Computed values

| Formula | Symmetry | Case | Functional | Remark | Result | expt. |
|---|---|---|---|---|---|---|
| AgZnSeH | R$\bar{3}$m, no. 166 | - | PBEsol | - | volume 16.0 Å³/atom | - |
| TiSnPtS6 | P3m1 | +1.6% biaxial strain in the (0001) plane, other dimensions held | ωB97X | - | theoretical smallest direct gap 5.399 eV | - |
| TaNbWMo | P-43m | - | PET-OMat-S (machine-learned potential) | - | formation energy -0.10 eV/atom | - |
| Pb$_2$Mg$_6$Se$_4$Te$_3$S | Fmm2, no. 42 | -3% (001) biaxial strain | r2SCAN | - | hole mass (harmonic mean over directions) 0.711 m_e; energy relative to the unstrained cell 6.385 meV/atom; mean in-plane stress, positive in tension -1.122 GPa | - |
| RbLaO$_2$ (rubidium lanthanum oxide) | R$\bar{3}$m, no. 166 | - | PBEsol | - | lowest optical phonon at the zone centre (negative if imaginary) 62.13 cm⁻¹; mean electronic relative permittivity 3.839; long-wavelength refractive index (mean over directions) 1.959; birefringence (extraordinary less ordinary index) -0.164 | - |
| Ba$_2$BiBr (barium bismuth bromide) | R$\bar{3}$m, no. 166 | - | SCAN+rVV10 | - | mean electron effective mass 0.39 m_e | - |
| Mg3VNi4 | R-3m | - | SevenNet-0 (machine-learned potential) | - | shear modulus (Hill average) 20.59 GPa; Young's modulus (Hill average) 58.29 GPa; elastic constant C11 158.8 GPa; elastic constant C12 105.4 GPa; elastic constant C13 81.61 GPa; elastic constant C33 179.3 GPa | - |
| Ti$_2$Si$_2$O$_7$ | C2/m, no. 12 | under uniaxial strain of +1.5% in the [010] direction | MS-B86bl | - | density of states within about 0.4 eV of the Fermi level 0.347 states/eV per atom; spin polarisation near the Fermi level 99.89 %; largest spin moment on one atom 0.912 μB | - |
| Ta$_4$Nb$_3$ intermetallic | P6/mmm, no. 191 | - | r2SCAN | - | density of states within about 0.2 eV of the Fermi level 0.903 states/eV per atom; shear modulus (Hill average) 50.25 GPa; Young's modulus (Hill average) 138.5 GPa; elastic constant C11 265.9 GPa; elastic constant C12 151.8 GPa; elastic constant C13 140.8 GPa | - |
| Al4P3As | R3m | on the lattice of Ga4P3As | HSE06 | - | theoretical smallest direct gap 2.998 eV; hole mass (harmonic mean over directions) 0.351 m_e | - |
| MoPd$_5$ intermetallic | Cmmm, no. 65 | - | optB88-vdW | - | density of states within about 0.2 eV of the Fermi level 0.905 states/eV per atom | - |
| RbScI4O12 | C2 | - | LDA | doubtful: it includes the strain energy of another functional's geometry | formation energy -1.02 eV/atom | - |
| CaRhO$_6$Br | P312, no. 149 | - | LAK | - | theoretical band gap 1.52 eV | - |
| Rb2TlBr3 | Immm | - | PBEsol | doubtful | mean electron effective mass 0.69 m_e | - |
| Ga$_4$N$_2$PAs | P3m1, no. 156 | - | PBEsol | - | volume 16.1 Å³/atom | - |
| Zr3TiS8 | P-43m | - | LDA | - | mean electron effective mass 0.50 m_e | - |
| FeRu$_5$Sn$_6$ intermetallic | C2/m, no. 12 | - | HSE06 | - | theoretical band gap 0.00 eV | - |
| Ag$_2$CdSiSe$_2$Te$_2$ | Pm, no. 6 | - | PBEsol | - | formation energy -0.20 eV/atom | - |
| Ge$_4$Si$_7$C | P3m1, no. 156 | -0.75% (0001) biaxial strain | HISS | - | volume 18.8 Å³/atom | - |
| SrZrWO6 | P312 | - | PET-OMat-S (machine-learned potential) | without LO-TO splitting | highest zone-center phonon frequency 757 cm-1 | - |
| Hf$_2$Pt$_3$S$_5$Se$_5$ | P3m1, no. 156 | - | HSE06+D3(BJ) | - | theoretical band gap 0.36 eV | - |
| BiNS$_2$F$_6$ | Cmmm, no. 65 | under +2.25% shear between [100] and [010] | EV93 | - | theoretical smallest direct gap 2.240 eV | - |
| beta-cesium lead tribromide | - | -3% strain along [100], no Poisson relaxation | r2SCANh | - | theoretical band gap 2.61 eV | - |
| C$_8$H$_{10}$ | Pbca, no. 61 | -4.5% (100) biaxial strain | LDA | without LO-TO splitting | highest zone-center phonon frequency 3338 cm-1 | - |
| Sc$_2$BiSbSe$_6$ | Cm, no. 8 | - | r2SCAN+rVV10+SOC | doubtful: it includes the strain energy of another functional's geometry | formation energy -1.11 eV/atom | - |
| PdAuAg$_2$Bi$_6$ intermetallic | P2, no. 3 | - | PBEsol | - | volume 25.6 Å³/atom | - |
| LiIrSn$_2$O$_6$ (lithium iridium tin oxide) | R3, no. 146 | - | MACE-MPA-0 (machine-learned potential) | - | volume 11.8 Å³/atom | - |
| β′-molybdic oxide | - | external pressure of 4.5 GPa | TASK | - | theoretical smallest direct gap 2.567 eV | MoO3 (orthorhombic alpha-MoO3, Pnma): smallest direct gap = 3.2 eV (nanostructure, diffuse reflectance spectroscopy) |
| Tl$_2$BiO$_5$ (thallium bismuth oxide) | C2/c, no. 15 | - | r2SCAN | - | shortest distance from O to its first shell of neighbours 2.167 Å; longest distance from O to its first shell of neighbours 2.591 Å | - |
| LiCoCl$_3$ (lithium cobalt chloride) | Cmc2$_1$, no. 36 | treated as non-magnetic | PBEsol+SOC | doubtful: it includes the strain energy of another functional's geometry | energy relative to the ferromagnetic start 931.7 meV per Co atom | - |
| C$_9$H$_7$P$_3$ | P$\bar{1}$, no. 2 | +2% (001) biaxial strain | HSE06+D3 | - | theoretical band gap 1.91 eV | - |
| BaCdBiF (barium cadmium bismuth fluoride) | P4/nmm, no. 129 | - | PET-MAD-S 1.6 (machine-learned potential) | - | shear modulus (Hill average) 17.05 GPa; Young's modulus (Hill average) 44.10 GPa; elastic constant C11 78.11 GPa; elastic constant C12 13.75 GPa; elastic constant C13 28.57 GPa; elastic constant C33 36.21 GPa | - |